Calculated properties

trigonal MoSSe [#156], (0001) biaxial strain, ε = +1.5% by LDA => hole effective mass mh* harmonically averaged over directions 0.717 mₑ
orthorhombic Cu4CoIrMoW [#38], (001) biaxial strain, ε = -0.5% by PBEsol => density of electronic states g(E) within roughly 0.2 eV on either side of the Fermi level 0.968 states/eV per atom, total energy per atom referenced to zero strain 0.657 meV atom⁻¹, average in-plane stress (tensile positive) -1.556 GPa
WC-type VN [#187] by PBE (remark: without LO-TO splitting) => highest Γ-point phonon frequency 583 cm^-1
hexagonal intermetallic HfZr [#187] by WC => density of electronic states g(E) within roughly 0.2 eV on either side of the Fermi level 0.910 states/eV per atom, Fermi velocity averaged over the Fermi surface 3.109 10⁵ m/s
tetragonal BaCaZr2O6 (barium calcium zirconium oxide) [#121] by PBE => density ρ 5.323 g/cm^3, mean nearest-neighbour (NN) spacing 2.216 angstrom, lattice parameter a 5.809 angstrom, c-axis length 8.428 angstrom, mean distance d_avg of the 8 nearest atoms from the Ca site 2.695 angstrom
Mg5SnO6 [Cm] by HSE06@PBE => theoretical lowest direct band-gap energy E_dir 3.318 eV
monoclinic MnFe3B4 (manganese iron boride) [#6], +2% (001) biaxial strain, out-of-plane dimension fixed by PBEsol (remark: doubtful) => total energy per atom referenced to zero strain 13.43 meV atom⁻¹
rhombohedral LiBS2 [#160], pressure: 6 GPa by AM05 => hole effective mass mh* harmonically averaged over directions 0.788 mₑ
tetragonal HfFePdSi2 (hafnium iron palladium silicide) [#119] by PBE => density ρ 8.991 g/cm^3, mean nearest-neighbour (NN) spacing 2.445 angstrom, lattice parameter a 3.845 angstrom, c-axis length 9.918 angstrom, mean distance d_avg of the 16 nearest atoms from the Hf site 3.044 angstrom
monoclinic intermetallic AgAl [#6], (001) biaxial strain, ε = -1.5% by PET-OMAD-S (machine-learned potential) => total energy per atom referenced to zero strain 3.395 meV atom⁻¹, average in-plane stress (tensile positive) -2.398 GPa
tetragonal Cu2InGaS4 (copper indium gallium sulfide) [#82] by r2SCAN => density ρ 4.594 g/cm^3, mean nearest-neighbour (NN) spacing 2.323 angstrom, lattice parameter a 5.416 angstrom, c-axis length 10.84 angstrom, mean distance d_avg of the 4 nearest atoms from the S site 2.348 angstrom
monoclinic ZrTaNb4N6 (zirconium tantalum niobium nitride) [#12], pressure: 5 GPa by r2SCAN => density of electronic states g(E) within roughly 0.4 eV on either side of the Fermi level 0.290 states/eV per atom
monoclinic HfZr5N6 (hafnium zirconium nitride) [#12], (100) biaxial strain, ε = +2% by PET-OMAD-S (machine-learned potential) => atomic volume 12 Å³ per atom
monoclinic Si5GeN8 [#6], (001) biaxial strain, ε = +3% by HSE06@PBE => theoretical E_gap 4.9 eV
TaVN2 [P3m1] by LDA (remark: doubtful: it includes the strain energy of another functional's geometry) => enthalpy of formation -1.3 eV atom⁻¹
monoclinic VNbO5 (vanadium niobium oxide) [#6], (001) biaxial strain, ε = +0.8% by PBEsol => lattice parameter a 3.806 angstrom, unit cell dimension b 3.642 angstrom, c-axis length 6.435 angstrom, density ρ 4.269 g/cm^3, mean nearest-neighbour (NN) spacing 1.811 angstrom, min. Nb–1NN distance 1.880 angstrom
HfS2, sheet, +2.25% biaxial strain in its plane by SevenNet-0 (machine-learned potential) => lowest Γ-point phonon frequency excluding acoustic modes (imaginary reported as negative) 135.1 cm^-1
monoclinic InGa2AlSe6 (indium gallium aluminum selenide) [#8] by MACE-MPA-0+D3(BJ) (machine-learned potential) (remark: doubtful: it relaxed to a cell whose proportions differ from the given one's by over 8%) => atomic volume 23 Å³ per atom
Be3GaPBi2 [P-6m2] by PET-MAD-S 1.6 (machine-learned potential) => lowest Γ-point phonon frequency excluding acoustic modes (imaginary reported as negative) -210.0 cm^-1
cubic intermetallic NbRu2Ag [#225] by PBEsol => density ρ 11.10 g/cm^3, mean nearest-neighbour (NN) spacing 2.695 angstrom, lattice parameter a 6.225 angstrom, mean distance d_avg of the 8 nearest atoms from the Ag site 2.695 angstrom
InGaAl2AsSb3 [Pm], -2% uniaxial strain along [010] by PBEsol => total energy per atom referenced to zero strain 2.743 meV atom⁻¹, uniaxial stress (tension positive) -1.516 GPa
westerveldite (FeAs), [001]–[100] shear strain: +1.2% by PBE => mean nearest-neighbour (NN) spacing 2.336 angstrom, min. As–1NN distance 2.326 angstrom, maximum first-shell bond length around arsenic 2.512 angstrom
monoclinic AlBNP [#8], uniaxially strained by +1% along [001] by PBEsol => atomic volume 12 Å³ per atom
monoclinic HfZr4TiN6 (hafnium zirconium titanium nitride) [#6] by MACE-MPA-0 (machine-learned potential) (remark: without LO-TO splitting) => highest Γ-point phonon frequency 511 cm^-1
cubic intermetallic Ag5Zn8 [#217] by PBEsol => lattice parameter a 9.227 angstrom, density ρ 8.983 g/cm^3, mean nearest-neighbour (NN) spacing 2.631 angstrom, min. Zn–1NN distance 2.616 angstrom, maximum first-shell bond length around zinc 2.939 angstrom; vs experiment: a = 9.349 Å (cubic)
tetragonal Sr2ZrSnO6 (strontium zirconium tin oxide) [#87] by revPBE (remark: doubtful: it includes the strain energy of another functional's geometry) => ΔE relative to Amm2 -40.32 meV atom⁻¹
tetragonal RbZrFeAs2 (rubidium zirconium iron arsenide) [#119], ferromagnetic (001) sheets with alternating magnetization by PBEsol => magnetic moment 0.0 μB/atom
hexagonal InTe (indium telluride) [#194], uniaxial ε_[11-20] = +1.6%, ε⊥ = 0 by HSE06@PBE => theoretical E_gap 0.6 eV; vs experiment: InTe (P63/mmc): band gap 1.8 eV (film, 2 layers, scanning tunnelling spectroscopy)
trigonal VSn2S6 (vanadium tin sulfide) [#164], uniaxially strained by -2% along [11-20] by PBE+D3(BJ) => density of electronic states g(E) within roughly 0.2 eV on either side of the Fermi level 0.252 states/eV per atom, degree of spin polarisation around EF 87.53 %, maximum atom-resolved spin moment 1.146 μB, total energy per atom referenced to zero strain 3.001 meV atom⁻¹, uniaxial stress (tension positive) -2.436 GPa
rhombohedral graphite (C), (0001) biaxial strain, ε = -1% by rev-vdW-DF2 => total energy per atom referenced to zero strain 7.547 meV atom⁻¹, average in-plane stress (tensile positive) -13.11 GPa
monoclinic Ge6S5Se [#10] by r2SCAN => enthalpy of formation -0.1 eV atom⁻¹
NaCl-type InAs by PET-MAD-S 1.6 (machine-learned potential) => arithmetic mean of the Voigt and Reuss shear moduli 30.33 GPa, VRH Young's modulus 78.17 GPa, total energy per atom referenced to the wurtzite (B4) structure 232.9 meV atom⁻¹; vs experiment: InAs (F-43m): shear modulus 30.5 GPa (isotropic average), Young's modulus 74 GPa